Computed values

According to DFT (LDA), rock-salt ZnS (remark: without LO-TO splitting) has an ω_max(Γ) of 122 cm-1. In the lab, ZnS (F-43m) shows a highest zone-centre phonon of 278 cm⁻¹ (at 16 K, by Raman scattering). At the hybrid DFT (HSE06) level, Al3 Cu1 Ru2 in Cmmm (remark: without LO-TO splitting) shows an ω_max(Γ) of 392 cm-1. According to DFT (PBEsol), Ge1 O4 Zn2 in I4̄2d (remark: without LO-TO splitting) has an ω_max(Γ) of 745 cm-1. Experimentally, Ge1 O4 Zn2 (R-3) has a highest zone-centre phonon of 802 cm⁻¹ (micro-Raman). At the DFT (r2SCAN) level, Pb1 Si1 Sn2 in R3m (on the lattice of Sn2GeSi) (remark: without LO-TO splitting) shows an ω_max(Γ) of 363 cm-1. At the EAM (force field) level, Co3 Pt2 in R3̄m (on the lattice of Pt2Cu3) (remark: without LO-TO splitting) shows an ω_max(Γ) of 276 cm-1. At the DFT (r2SCAN) level, Ti3MoCuNi in I4/mmm (+2% biaxial strain in the (110) plane, other dimensions held) (remark: without LO-TO splitting) shows an ω_max(Γ) of 272 cm-1. At the hybrid DFT (HSE06) level, Ti2 Tl1 in I4/mmm (remark: without LO-TO splitting) shows an ω_max(Γ) of 277 cm-1. According to DFT (PBEsol), Ca2P2O7 in C2/m (remark: without LO-TO splitting) has an ω_max(Γ) of 1079 cm-1. At the DFT (PBEsol) level, Co1 Hf1 Zn1 in Cmcm (+0.75% uniaxial strain along [100]) (remark: without LO-TO splitting) shows an ω_max(Γ) of 266 cm-1. According to hybrid DFT (HSE06), Cs2 Mg2 S4 Sr1 in C2/m (-1.6% biaxial strain in the (001) plane) (remark: without LO-TO splitting) has an ω_max(Γ) of 397 cm-1. At the DFT (PBEsol) level, C1 Ta1 Ti1 in R3m (remark: without LO-TO splitting) shows an ω_max(Γ) of 691 cm-1. According to PET-OMat-S (machine-learned potential), As2 Ba1 In1 S4 in I222 (remark: without LO-TO splitting) has an ω_max(Γ) of 270 cm-1. At the DFT (r2SCAN) level, Cu2 Ga2 Se1 Te3 in C2 (remark: without LO-TO splitting) shows an ω_max(Γ) of 222 cm-1. According to DFT (PBEsol), Ge2 Mg1 Sr1 Zn2 in P3̄m1 (-0.8% biaxial strain in the (0001) plane) (remark: without LO-TO splitting) has an ω_max(Γ) of 231 cm-1. According to DFT (PBEsol), In1 O6 Pb2 Ta1 in P4/mmm (remark: without LO-TO splitting) has an ω_max(Γ) of 766 cm-1. At the hybrid DFT (HSE06) level, Ge1 O4 Sr3 in Amm2 (remark: without LO-TO splitting) shows an ω_max(Γ) of 572 cm-1. At the PET-OMat-S (machine-learned potential) level, As1 Au2 P1 Sr2 in P6̄m2 (remark: without LO-TO splitting) shows an ω_max(Γ) of 171 cm-1. According to DFT (r2SCAN), Al1 In2 P2 Se2 in C2/m (remark: without LO-TO splitting) has an ω_max(Γ) of 316 cm-1. According to r2SCAN+D3(BJ), Cl6 Rb2 Zr1 in R3̄ (+3.6% biaxial strain in the (11-20) plane, other dimensions held) (remark: doubtful: a control may not isolate what it is meant to, or may not be quite as described; without LO-TO splitting) has an ω_max(Γ) of 324 cm-1. According to hybrid DFT (HSE06), Al1 Au1 Cu1 Zr1 in F4̄3m (on the lattice of ZrNiCuAl) (remark: without LO-TO splitting) has an ω_max(Γ) of 300 cm-1. According to DFT (PBEsol), Y3Ni2Au in P4/mmm (on the lattice of Y3Ni2Cu) (remark: without LO-TO splitting) has an ω_max(Γ) of 192 cm-1. At the DFT (PBEsol) level, Cd1 Hg3 S1 Te3 in Amm2 (remark: without LO-TO splitting) shows an ω_max(Γ) of 220 cm-1. At the DFT (r2SCAN) level, Cs3 Cu1 F6 in P1̄ (at 2 GPa) (remark: without LO-TO splitting) shows an ω_max(Γ) of 513 cm-1. According to DFT (PBEsol), CdSnSiO5 in C2/c (at 16 GPa) (remark: without LO-TO splitting) has an ω_max(Γ) of 1001 cm-1. At the DFT (r2SCAN) level, K3LuBrCl5 in P1 (on the lattice of Rb3LuBrCl5) (remark: without LO-TO splitting) shows an ω_max(Γ) of 254 cm-1. According to PET-OMat-S (machine-learned potential), Nb1 Ni5 in F4̄3m (at 6 GPa) (remark: without LO-TO splitting) has an ω_max(Γ) of 462 cm-1. According to HSE06+D3, InTe in P-3m1 (remark: without LO-TO splitting) has an ω_max(Γ) of 207 cm-1. According to hybrid DFT (HSE06), Ru3 W1 in P4/mmm (remark: without LO-TO splitting) has an ω_max(Γ) of 217 cm-1. At the DFT (PBEsol) level, Cd2 S3 Se1 Si1 in P1 (remark: without LO-TO splitting) shows an ω_max(Γ) of 506 cm-1. According to MACE-MPA-0 (machine-learned potential), Cl6 Cs1 Na2 Rh1 in R3̄ (remark: without LO-TO splitting) has an ω_max(Γ) of 287 cm-1. According to BLYP, cinnabar-type CdTe (remark: without LO-TO splitting) has an ω_max(Γ) of 155 cm-1. In experiments on CdTe (F-43m), the highest zone-centre phonon is 141 cm⁻¹ (Raman scattering). According to PET-OMat-S (machine-learned potential), Ti1 Zn3 Zr4 in P4/mmm (remark: without LO-TO splitting) has an ω_max(Γ) of 224 cm-1.